Computed values

formula, space group, method, volume [Å³ per atom], lab value
BaZnOS, Cmcm, r²SCAN+rVV10, 19.2, "volume = 19.47 Å³/atom (240 K, diffraction)"